Calculated properties

With SCAN, we obtain for A15 Nb3Ga (Pm-3n) (remark: doubtful: it includes the strain energy of another functional's geometry) a formation energy of -0.25 eV/atom. Calculations on Cu3VSe4 (P-43m) with PBEsol (remark: doubtful) yield a mean electronic relative permittivity of 8.770, a mean lattice thermal conductivity at 300 K of 7.236 W/(m K), a mean lattice thermal conductivity at 300 K with a single isotope of each element of 7.404 W/(m K) and a long-wavelength refractive index (mean over directions) of 2.962. In the lab, it shows a thermal conductivity of 4.27 W/(m K) (295 K, laser flash).